Simulation summary

Ga<sub>3</sub>PSb<sub>2</sub> (P3m1) by PET-OMat-S (machine-learned potential) → volume 26.9 Å^3/atom
fergusonite LuNbO4 (C2/c) by HSE06 → calculated band-gap energy 5.23 eV
ordered Cd<sub>0.5</sub>Mg<sub>0.5</sub>S<sub>0.25</sub>Te<sub>0.5</sub>Se<sub>0.25</sub> (Amm2) by r2SCAN → lowest optical phonon frequency at Γ (imaginary shown as negative) 32.88 1/cm
Ga<sub>3</sub>Cu<sub>2</sub>Ca (P6/mmm) by r2SCAN → DOS within ~0.2 eV of E<sub>F</sub> 0.235 states/eV per atom
Cu2CdGeS2Te2 (Fmm2) by r2SCAN → density ρ 5.470 g cm⁻³, mean distance to the closest neighbouring atom 2.416 Å, lattice parameter along the a axis 8.240 Å, lattice parameter b 8.285 Å, c-axis lattice parameter 11.23 Å, mean bond length at the S site for 4-fold coordination 2.393 Å
MoY<sub>6</sub>O<sub>12</sub> (R-3), +3% axial strain in the [11-20] direction by r2SCAN → energy relative to the unstrained structure 5.883 meV/atom, stress along the uniaxial loading direction (positive for tension) 4.539 GPa
B<sub>3</sub>N<sub>2</sub>P (I-4m2), pressurized to 6 GPa by GFN1-xTB (tight binding) → volume 7.6 Å^3/atom
MgIn<sub>2</sub> (I4/mcm) by rMS-RPBEl (remark: doubtful: it includes the strain energy of another functional's geometry) → formation energy -0.02 eV per atom
Ba2SSe (R-3m) by r2SCAN → calculated minimum vertical band gap 2.611 eV
ordered Ba<sub>0.5</sub>Ca<sub>0.5</sub>Ge<sub>2</sub>Se<sub>5</sub> (P1) by PBEsol (remark: doubtful) → effective mass of electrons 0.48 mₑ
RuRb<sub>2</sub>ClBr<sub>5</sub> (I4mm), in the Cs<sub>2</sub>RuClBr<sub>5</sub> lattice by r2SCAN (remark: without LO-TO splitting) → ω<sub>max</sub>(Γ) 304 1/cm
lanthanum scandium oxide (P6<sub>3</sub>/mmc) by HISS+SOC → calculated minimum vertical band gap 5.776 eV; vs measured: LaScO3 (Pnma): band gap 6.0 eV (onset of optical conductivity)